Simulation summary

PtSe2, sheet, +1.2% biaxial strain in its plane
functional: revPBE
E_strained − E_unstrained: 3.871 meV per atom
average in-plane stress (tensile positive): 1.008 N/m

cadmium dolomite (MgCdC2O6)
functional: HSE06
calculated bandgap energy: 5.80 eV

GeHfN2 (R-3m)
functional: GGA-PBE
elastic modulus C33: 329.0 GPa
elastic modulus C44: 71.59 GPa
ν_H: 0.246
polycrystalline P-wave velocity: 5.673 km/s
v_t (polycrystal): 3.293 km/s
Debye temperature Θ_D from the average sound velocity: 463.2 K

Ge2Sb2Te5 (Cm), +3.6% biaxial strain in the (100) plane, other dimensions held
functional: r²SCAN
E_strained − E_unstrained: 19.36 meV per atom
avg. in-plane stress (+ = tension): 2.385 GPa

silver antimonide (Ag3Sb) (P-6m2, no. 187), +2% biaxial strain in (0001), no Poisson relaxation
functional: AM05
remark: doubtful
DOS near E_F (about ±0.2 eV): 0.361 states/eV per atom
average band velocity magnitude at E_F: 9.444 10⁵ m/s

barium lead tin oxide (BaPbSn2O6) (P4/mmm, no. 123), -3% strain applied along the [110] axis
functional: GGA-PBE
cell parameter a: 4.115 Å
c: 8.372 Å
density ρ: 7.949 g/cm³
average nearest-neighbor distance: 2.224 Å
shortest center-to-vertex distance in the Sn coordination polyhedron: 2.057 Å
maximum first-shell bond length around tin: 2.117 Å

Mg2GeSiO6 (R3, no. 146), under +4.5% shear between [11-20] and [0001]
functional: MACE-MPA-0 (machine-learned potential)
E_strained − E_unstrained: 5.202 meV per atom
shearing stress: 3.879 GPa

α-zirconium (P63/mmc, no. 194)
functional: LDA
mean atomic volume: 21.7 Å³/atom
experiment: volume = 23.28 Å³/atom (diffraction)

WC-type niobium mononitride, under 2.5 GPa
functional: PET-OMAD-S (machine-learned potential)
remark: without LO-TO splitting
highest Γ-point phonon frequency: 549 cm⁻¹

lanthanum ruthenium aluminum oxide (La2RuAlO6) (R-3, no. 148), -0.5% strain applied along the [0001] axis
functional: r²SCAN
calculated bandgap energy: 0.00 eV

Ge3S2Se (P-3m1)
functional: GGA-PBE
bulk modulus B_0: 61 GPa

aluminium monosulfide (P63mc, no. 186)
functional: PBE+D3(BJ)
static k value: 7.9

BiGaSb2Te6 (R3m, no. 160)
functional: LDA
mean atomic volume: 30.2 Å³/atom

NbO2F (P4/mmm)
functional: rSCAN
calculated E_g (direct): 2.411 eV
experiment: NbO2F (alloy, Pm-3m): band gap = 3.29 eV (UV-vis diffuse reflectance)

Mg-Sc-Ta compound Mg2ScTa (Pmm2, no. 25), ε_biax = +2% in the (001) plane
functional: MACE-MPA-0 (machine-learned potential)
E_strained − E_unstrained: 5.459 meV per atom
avg. in-plane stress (+ = tension): 2.091 GPa

SrSnSe3 (P63mc)
functional: GGA-PBE
formation energy per atom: -0.80 eV atom⁻¹